Simulation summary

## CaI2 (space group Pnnm), (001) surface, 4.5 Å film
HSE06@PBE results
computed band gap Eg: 5.2 eV
lab value: bulk CaI2 (P-3m1): band gap 6.0 eV

## rock-salt cadmium monoxide, (001) slab, film 18.8 angstroms in thickness
optB86b-vdW results
computed band gap Eg: 0.0 eV
lab value: bulk CdO (Fm-3m): band gap 0.84 eV (100 K, thermoreflectance)

## Cu₃AgO₂ (space group R3̄m)
WC results
computed band gap Eg: 0.6 eV

## InAl₃As₃Sb (space group Cm)
GGA-PBEsol results
computed band gap Eg: 0.7 eV